Compound & Space group & Case & Functional & Volume per atom [Å3/atom] & experiment \\
\hline
Li2O & P4_2/mnm, no. 136 & (001) biaxial strain, ε = +2% & GGA-PBEsol & 9.7 & unstrained Li2O (Fm-3m): volume = 8.26 Å³/atom (diffraction) \\
Li6BiSb & Pmmn, no. 59 & 2/2 SL & GGA-PBEsol & 17.7 & - \\
SrAg2P2 & I4/mmm, no. 139 & - & SOGGA & 19.0 & - \\
Na5Al2 & R-3m, no. 166 & - & optB86b-vdW & 26.3 & - \\
KB3S5 & P1, no. 1 & - & r²SCAN+SOC & 20.9 & - \\
MgTe & R3m, no. 160 & P = 2 GPa & LDA & 30.8 & MgTe (P63mc) at ambient pressure: volume = 32.42 Å³/atom (diffraction) \\
In2PSb & R3m, no. 160 & P = 1.5 GPa & r²SCAN+SOC & 29.5 & - \\
MgCd3S2Se2 & R3m & - & WC & 20.5 & - \\
AlBP2 & P3m1, no. 156 & -1% strain applied along the [11-20] axis & PBEsol+D3(BJ) & 15.3 & - \\
Sr2TeBr2 & P-3m1 & - & HSE06+D3(BJ) & 33.7 & - \\
Ba2LaAgF8 & I4/mmm & - & GGA-PBEsol & 17.6 & - \\
Hg2Al & P2_1/m, no. 11 & - & GGA-PBEsol & 21.2 & - \\
VTiCN & R3m & - & rev-vdW-DF2 & 9.2 & - \\
Ba2In3Ge & R-3m, no. 166 & - & PET-MAD-S 1.6 (machine-learned potential) & 29.7 & - \\
Sn2TeS2 & C2/m & - & r²SCAN+rVV10 & 26.1 & - \\
NaSiH & P2_1/m, no. 11 & - & MACE-MPA-0 (machine-learned potential) & 17.1 & - \\
Hf2S & P6_3/mmc, no. 194 & - & PET-OMAD-S (machine-learned potential) & 18.9 & - \\
YVO4 & I4_1/amd, no. 141 & - & LDA & 12.6 & volume = 13.28 Å³/atom (diffraction) \\
KAg2YCl6 & R-3, no. 148 & - & PET-MAD-S 1.6 (machine-learned potential) & 30.1 & - \\
Mg5InAl & P4/mmm & - & SevenNet-0 (machine-learned potential) & 23.8 & - \\
Li4OBr2 & I4/mmm, no. 139 & - & LDA & 13.9 & - \\
Pd3Cu & P4/mmm, no. 123 & - & r²SCAN & 14.1 & - \\
KNaZr2O6 & Cm, no. 8 & - & r²SCAN & 14.1 & - \\
MgZr2Ga & P4/mmm, no. 123 & - & HSE & 19.9 & - \\
Mg2HgS3 & Cc, no. 9 & - & PET-OMAD-S (machine-learned potential) & 23.3 & - \\
CuGaC4P4 & P-43m, no. 215 & - & GGA-PBEsol & 29.1 & - \\
Sr3Ag2Zn & P2/m, no. 10 & - & HSE12 & 31.1 & - \\
Ag2GeS3 & Cc, no. 9 & - & GGA-PBEsol & 21.5 & Ag2GeS3 (Cmc21): volume = 22.06 Å³/atom (diffraction) \\
Zr2WV3 & R-3m & - & vdW-DF2 & 18.0 & - \\
anatase HfO2 & I41/amd & - & r²SCAN & 13.8 & HfO2 (P21/c): volume = 11.53 Å³/atom (diffraction) \\
BaHfBi2 & R-3m, no. 166 & - & optB88-vdW & 34.0 & - \\
MgSn8 & I4/mmm, no. 139 & - & HSE12s & 26.3 & - \\